When orthorhombic Ti2Nb2CN3 (Imm2) is calculated with RPA@r2SCAN, the ΔEf is -1.3 eV atom⁻¹. We ran DFT (PBEsol) on orthorhombic Fe5Co (Cmmm) (in the Fe5Ir lattice) (remark: without LO-TO splitting) and found that its ω_max(Γ) is 285 cm^-1. When rhombohedral ScInS2 (R3m) is calculated with DFT (PBEsol), the frequency of the lowest Γ-point optical mode (negative values denote imaginary frequencies) is 47.50 cm^-1. When cubic ordered La3Al0.5In0.5C (Fm-3m) is calculated with DFT (PBEsol), the ΔEf is -0.2 eV atom⁻¹. We ran PET-OMat-S (machine-learned potential) on rock-salt calcium monotelluride (Fm-3m) (-1.2% equibiaxial strain in (001)) and found that its V/N is 32 A^3/atom. As measured, unstrained CaTe (Fm-3m) has a volume of 31.93 Å³/atom (diffraction). When orthorhombic Zn3SnS2Se2 (Cmmm) is calculated with HSE06 hybrid DFT, the V/N is 20 A^3/atom. We ran PET-MAD-S 1.6 (machine-learned potential) on tetragonal AgCuHgGeS4 (I-4) and found that its frequency of the lowest Γ-point optical mode (negative values denote imaginary frequencies) is 32.89 cm^-1. We ran r2SCAN meta-GGA on RbKAuBi (Ama2) and found that its lattice parameter a is 6.952 Å, its b is 7.899 Å, its c-axis length is 11.00 Å, its density is 5.834 g/cm3 and its nearest-neighbor distance averaged over all atoms is 3.146 Å. We ran r2SCAN meta-GGA on tetragonal Zn2NiCu (P4/mmm) and found that its V/N is 12 A^3/atom. When rhombohedral AlRhF6 (R-3) ([1-100] axis strained uniaxially by -3%) is calculated with HSE06 hybrid DFT, the calculated lowest direct bandgap is 4.400 eV. We ran LDA (VWN) on orthorhombic ordered Al0.5Ga0.5Pd (Cmcm) (in the MgPd2Ga lattice) and found that its density of electronic states g(E) within roughly 0.2 eV on either side of the Fermi level is 0.363 states/eV per atom. We ran PET-MAD-S 1.6 (machine-learned potential) on tetragonal VRu2Zn (P4/mmm) (-1.5% [110] uniaxial strain, lateral dimensions fixed) and found that its strain-induced change in total energy is 3.431 meV atom⁻¹ and its applied uniaxial stress (σ > 0 for tension) is -5.466 GPa. When V4CoZn (P4/mmm) is calculated with PET-OMat-S (machine-learned potential), the ΔEf is 0.0 eV atom⁻¹. We ran r2SCAN meta-GGA on orthorhombic B5P4Sb (Imm2) (remark: without LO-TO splitting) and found that its ω_max(Γ) is 798 cm^-1. We ran PET-OMat-S (machine-learned potential) on HfCoGa5 (P4/mmm) and found that its V/N is 16 A^3/atom. We ran HSE06 hybrid DFT on trigonal BaCa2Br6 (P-31m) ([0001] axis strained uniaxially by +1.2%) and found that its calculated band gap Eg is 5.9 eV. We ran HSE06 hybrid DFT on monoclinic ordered PbSnSeS0.5Te0.5 (Cm) and found that its lattice parameter a is 14.43 Å, its b is 4.324 Å, its c-axis length is 7.613 Å, its density is 6.898 g/cm3, its nearest-neighbor distance averaged over all atoms is 2.901 Å and its β (conventional cell) is 100.7 degrees. We ran r2SCAN meta-GGA on triclinic La4LuSc3O12 (P-1) and found that its highest zone-center phonon frequency of the computed cell is 664.0 cm^-1 and its formation energy referenced to the Pnma phases of LaLuO3 and LaScO3 is 6.168 meV atom⁻¹. When rhombohedral ordered In0.75Ga0.25P0.25Sb0.75 (R3m) (pressurized to 0.5 GPa) is calculated with PET-OMat-S (machine-learned potential) (remark: without LO-TO splitting), the ω_max(Γ) is 289 cm^-1. When hexagonal BaPtSb (P-6m2) is calculated with r2SCAN meta-GGA, the electron-phonon resistivity at 300 K is 44 uOhm cm. When hexagonal CsScS2 (P6_3/mmc) ([1-100] axis strained uniaxially by -3%) is calculated with MACE-MPA-0+D3(BJ) (machine-learned potential) (remark: without LO-TO splitting), the ω_max(Γ) is 386 cm^-1. We ran DFT (PBEsol) on hexagonal Ti2Se (P6_3/mmc) (remark: without LO-TO splitting) and found that its ω_max(Γ) is 330 cm^-1. We ran optB88-vdW on rhombohedral Ca2RuPt3 (R-3m) (remark: doubtful: it includes the strain energy of another functional's geometry) and found that its ΔEf is -0.7 eV atom⁻¹. When monoclinic ordered Cs0.25Rb0.75I2 (Cm) is calculated with DFT (PBEsol) (remark: doubtful), the mh* (harmonic average over directions) is 0.238 m₀.